{"compound": "tetragonal MgCu2TiTe4", "space_group": "I-4, #82", "method": "DFT (PBE)", "remark": "doubtful", "hole effective mass mh* harmonically averaged over directions [mₑ]": 0.839}
{"compound": "orthorhombic Zn2SSe", "space_group": "Pmn2_1, #31", "system": "+1.6% (010) biaxial strain, out-of-plane dimension fixed", "method": "PBE+D3(BJ)", "calculated E_gap [eV]": 1.5}
{"compound": "cobalt(IV) oxide (CoO2)", "system": "sheet, uniaxial strain of +3.2% in the sheet plane, transverse to the shortest primitive vector", "method": "DFT (PBEsol)", "electronic DOS in a window of about ±0.2 eV centered on the Fermi energy [states/eV per atom]": 0.715, "DOS spin polarization near EF [%]": -75.77, "largest atomic spin magnetic moment [μ_B]": 0.762, "E(ε) − E(0) [meV per atom]": 8.301, "uniaxial stress (tension positive) [N/m]": 3.852}
{"compound": "hexagonal Mn3Sn", "space_group": "P6_3/mmc, #194", "system": "ISPIN = 1", "method": "DFT (r2SCAN)", "remark": "doubtful: it includes the strain energy of another functional's geometry", "energy relative to the FM-initialized state [meV per Mn atom]": 687.4}
{"compound": "trigonal In2AlP3", "space_group": "P3m1, #156", "system": "+1% isotropic strain within the (11-20) plane", "method": "DFT (PBE)", "remark": "without LO-TO splitting", "highest Γ-point phonon frequency [cm^-1]": 407}
{"compound": "tetragonal SnPbGe2", "space_group": "P-4m2, #115", "method": "DFT (PBEsol)", "calculated E_gap [eV]": 0.0}
{"compound": "akimotoite (magnesium metasilicate)", "method": "GW (G0W0 from PBE)", "calculated E_gap [eV]": 9.2, "experimental value": "MgSiO3 (enstatite, Pbca): band gap = 8.8 eV (300 K, normal-incidence specular reflectance)"}
{"compound": "rhombohedral magnesium germanium nitride (MgGeN2)", "space_group": "R3m, #160", "method": "PET-OMAD-S (machine-learned potential)", "remark": "without LO-TO splitting", "highest Γ-point phonon frequency [cm^-1]": 811}
{"compound": "orthorhombic AuTe2I", "space_group": "Pmma, #51", "system": "uniaxial strain ε = +0.5% along [001]", "method": "DFT (r2SCAN)", "V/N [Å3/atom]": 32, "experimental value": "unstrained AuTe2I (Pmma): volume = 30.24 Å³/atom (diffraction)"}
{"compound": "orthorhombic Cs2AgTaS4", "space_group": "Fddd, #70", "method": "DFT (PBE)", "remark": "doubtful", "electron band mass [mₑ]": 2.44}
{"compound": "LaPtSi", "space_group": "I41md", "method": "DFT-LDA", "V/N [Å3/atom]": 21}
{"compound": "orthorhombic BaCaTi2O6", "space_group": "Imm2, #44", "system": "uniaxial strain ε = -3% along [100]", "method": "SevenNet-0 (machine-learned potential)", "V/N [Å3/atom]": 13}
{"compound": "tetragonal BaPd2P2", "space_group": "P4/mmm, #123", "system": "in the BaPd2As2 lattice", "method": "MS2", "calculated E_gap [eV]": 0.0}
{"compound": "tetragonal NbTeF2", "space_group": "P4/mmm, #123", "system": "+1.2% isotropic strain within the (001) plane", "method": "DFT (PBEsol)", "electronic DOS in a window of about ±0.2 eV centered on the Fermi energy [states/eV per atom]": 0.587, "average Fermi velocity [10⁵ m/s]": 4.521, "E(ε) − E(0) [meV per atom]": 4.186, "mean in-plane stress σ∥ (positive = tensile) [GPa]": 2.690}
{"compound": "trigonal GaAlN2", "space_group": "P3m1, #156", "method": "HSE06@PBE", "calculated E_gap [eV]": 4.2}
{"compound": "Tl2SbBi", "space_group": "P4/mmm", "system": "on the lattice of In2SbBi", "method": "PBE+D3(BJ)", "electronic DOS in a window of about ±0.2 eV centered on the Fermi energy [states/eV per atom]": 0.479}